Ir3Pt2Pd (space group P-1, No. 2) by MS0 -> calculated electronic band gap 0.0 eV
RbAgS3 (space group C2/c), (001) surface, 10.5 Å film by HISS -> calculated electronic band gap 3.0 eV
TiTa4W5 (space group P4/mmm, No. 123) by vdW-DF-cx -> calculated electronic band gap 0.0 eV
PbTe2(100) surface (space group I4/mcm, No. 140), 3.4 Å thick film by HSE06 -> calculated electronic band gap 0.0 eV
calcium metaplumbate (CaPbO3) (space group Pnma, No. 62), (001) surface plane, 5.7 Å thick film by HISS -> calculated electronic band gap 2.8 eV
Pd10CdNi (space group C2/m, No. 12) by HSE06 -> calculated electronic band gap 0.0 eV
SrV3O8(100) surface (space group C2/m, No. 12), 8.6 Å thick film by r²SCAN+rVV10 -> calculated electronic band gap 0.8 eV
β-GaS (space group P63/mmc) by SCAN+rVV10 -> calculated electronic band gap 1.8 eV; vs observed: band gap = 2.5 eV
TiCoAgAl(110) surface (space group P4mm, No. 99), 8.0 Å thick film by HSE06 -> calculated electronic band gap 0.0 eV
Al2B4N5P (space group R3, No. 146) by HSE12s -> calculated electronic band gap 2.9 eV
barium manganese tetrafluoride (BaMnF4) (space group Cmc2_1, No. 36) by r2SCAN (remark: not the ground state; doubtful: two programs disagree under PBEsol) -> calculated electronic band gap 2.6 eV
Hf5AlPb2(101) surface (space group I4/mcm, No. 140), 7.4 Å thick film by r2SCAN -> calculated electronic band gap 0.0 eV
GaAl2As3(11-20) surface (space group P3m1, No. 156), 4.0 Å thick film by HSE06@PBE -> calculated electronic band gap 2.6 eV
NaAuI3(100) surface (space group C2/m, No. 12), 11.0 Å thick film by TPSS -> calculated electronic band gap 0.6 eV
RbAuC2(110) surface (space group P4/mmm, No. 123), 12.6 Å thick film by HSE12+SOC -> calculated electronic band gap 3.0 eV
Sc2HfGe2(100) surface (space group P4/mbm, No. 127), 3.6 Å thick film by r²SCAN+SOC -> calculated electronic band gap 0.0 eV
MgRuIn2(010) surface (space group Cmcm, No. 63), 10.5 Å thick film by LDA -> calculated electronic band gap 0.0 eV
CdHgAsBr (space group Pmma, No. 51) by HISS+SOC -> calculated electronic band gap 2.2 eV
AgHgSI (space group P212121), (010) surface, 7.6 Å film by HSE06 -> calculated electronic band gap 2.9 eV
CoCuO3 (space group R-3), (11-20) surface, 7.2 Å film by r2SCAN (remark: doubtful: the cell isn't fully relaxed) -> calculated electronic band gap 0.0 eV
RuRhAlSi (space group F-43m) by HSE06 -> calculated electronic band gap 0.0 eV
Mg4AgGa5(110) surface (space group P4/mmm, No. 123), 8.5 Å thick film by HSE06 -> calculated electronic band gap 0.0 eV
AuAl(010) surface (space group Pnma, No. 62), 5.3 Å thick film by HSE06 -> calculated electronic band gap 0.0 eV; vs observed: bulk AuAl (phase not stated): band gap = 0 eV (metallic, no gap)
In3PAs2 (space group Imm2), (100) surface, 6.4 Å film by WC -> calculated electronic band gap 0.6 eV; vs observed: bulk In3PAs2 (alloy, F-43m): band gap = 0.7 eV (0 K, transmission edge and photoluminescence)
YTiGe (space group I4/mmm, No. 139) by HSE12 -> calculated electronic band gap 0.0 eV
RuTlF6(11-20) surface (space group R-3m, No. 166), 15.5 Å thick film by HISS -> calculated electronic band gap 3.8 eV
Au2InSn(100) surface (space group Pmmn, No. 59), 6.4 Å thick film by HSE06 -> calculated electronic band gap 0.0 eV
Sc3Cu(010) surface (space group Pnma, No. 62), 4.3 Å thick film by EV93 -> calculated electronic band gap 0.0 eV
LaNi2In (space group R-3m, No. 166) by SCAN+rVV10 -> calculated electronic band gap 0.0 eV
Nb5In (space group P4/mmm), (110) surface, 9.6 Å film by PBEsol -> calculated electronic band gap 0.0 eV
SrCaCu2O4 (space group I4/mmm, No. 139) by PBEsol -> calculated electronic band gap 0.0 eV
RaGa2Br6 (space group R3), sheet, 2 layers by r²SCAN+D3(BJ) -> calculated electronic band gap 3.7 eV